DFT results

DFT-PBEsol run on InGaCu2Se4 [I-4], biaxially strained by -2.4% in the (001) plane finished: calculated E_g = 0.00 eV
GFN1-xTB (tight binding) run on W2NbS6, isolated sheet, ε_xx = +2.4%, other strain components zero, x ∥ shortest lattice vector finished: calculated E_g = 0.00 eV
HSE03 run on GaInZn4O7 [P6_3/mmc], biaxially strained by +2.4% in the (0001) plane finished: calculated E_g = 2.34 eV [experimental value: GaInZn4O7 (amorphous): optical gap = 2.85 eV (298 K, nominal target composition, film Zn content differs, Tauc plot)]
DFT-PBEsol run on GaIn3SbAs3 [Pmm2], biaxially strained by +2% in the (001) plane finished: calculated E_g = 0.00 eV
WC run on HfSSe [P3m1] finished: calculated E_g = 0.45 eV
HSE03 run on Sc3AlN4 [Pmmm] finished: calculated E_g = 1.15 eV
DFT-HSE06 run on SrGaGeH [P3m1] finished: calculated E_g = 0.90 eV
DFT (LDA) run on NbHfS4, isolated sheet, biaxial in-plane strain ε = +1% finished: calculated E_g = 0.00 eV
HSE06@PBE run on AlGaO3 [R-3c], cell parameters taken from InAlO3 finished: calculated E_g = 3.67 eV [experimental value: AlGaO3 (alloy, R-3c): band gap = 6.45 eV (film, XPS energy-loss onset)]
DFT-PBE run on MoPtTeO8 [P3m1], cell parameters taken from ZrMoTeO8 finished: calculated E_g = 1.06 eV
DFT-PBE run on MoPtTe4 [P-3m1] finished: calculated E_g = 0.00 eV
DFT-PBEsol run on Ni2LaSi3 [P6/mmm], biaxially strained by +1.6% in the (0001) plane finished: calculated E_g = 0.00 eV
DFT-HSE06 run on HgZnSTe [R3m] finished: calculated E_g = 0.52 eV
DFT-PBE run on TaYCaBaO6 [F-43m] finished: calculated E_g = 3.37 eV
GW (G0W0@PBE) run on W3MoSe6Te2 [Pmm2], +5.4% shear strain between [010] and [001] (remark: doubtful: the step to a band edge, which was taken from another method's bands, may not hold here) finished: calculated E_g = 1.06 eV
DFT-r2SCAN run on Ti4Hf3N7 [Immm] finished: calculated E_g = 0.00 eV
DFT-HSE06 run on Pb4S3Se [Cmmm], biaxially strained by -1.5% in the (001) plane finished: calculated E_g = 0.72 eV
DFT-PBE run on WVS2Se2, isolated sheet finished: calculated E_g = 0.00 eV
HSE06@PBE run on KNa2S3 [Amm2], +2.25% [100] uniaxial strain finished: calculated E_g = 2.16 eV
HSE06@PBE run on Al2BiLaO6 [R32], biaxially strained by -1% in the (0001) plane finished: calculated E_g = 4.02 eV
HSE06@PBE run on CdMg2ZnO4 [Pm], +1.12% shear strain between [010] and [001] finished: calculated E_g = 2.96 eV
B3LYP run on 1T-hafnium diselenide finished: calculated E_g = 1.73 eV [experimental value: band gap = 1.13 eV (n-type)]
PBE+D2 run on V2O5 (vanadium(V) oxide) [I4/mmm] finished: calculated E_g = 0.00 eV [experimental value: V2O5 (orthorhombic alpha-V2O5, Pmmn): optical gap = 2.47 eV (powder, UV-Vis absorption)]
DFT (LDA) run on nevskite (bismuth monoselenide), biaxially strained by -2.4% in the (0001) plane finished: calculated E_g = 0.00 eV
DFT-PBE run on ZnMg2O3 [C2/m], biaxially strained by -3% in the (001) plane finished: calculated E_g = 2.88 eV
HSE06@PBE run on Si2GeO6 [C222], biaxially strained by +1.6% in the (001) plane finished: calculated E_g = 6.50 eV
DFT-PBE run on A-type yttria, [11-20]–[0001] shear strain: +1.5% finished: calculated E_g = 4.23 eV [experimental value: unstrained Y2O3 (Ia-3): band gap = 5.6 eV (approximate)]
GW (G0W0@PBE) run on YNbO4 [Cmmm], at 2.5 GPa finished: calculated E_g = 3.54 eV [experimental value: YNbO4 (monoclinic fergusonite, C2/c) at ambient pressure: band gap = 4.56 eV (powder, 300 K, diffuse reflectance)]
DFT-HSE06 run on GaSc3N4 [Cmmm], cell parameters taken from Sc3InN4 finished: calculated E_g = 1.69 eV
DFT (LDA) run on TiNb4CN4 [C2/m], +3% uniaxial strain along [100], other dimensions held finished: calculated E_g = 0.00 eV
DFT (LDA) run on ZrHfSe4 [C2/m], (100) in-plane biaxial strain of +1.5%, no out-of-plane cell relaxation (remark: doubtful: the gap is so narrow that the bands may be crossed or inverted) finished: calculated E_g = 0.12 eV
r2SCANh run on CsNaTe [P4/nmm] finished: calculated E_g = 2.15 eV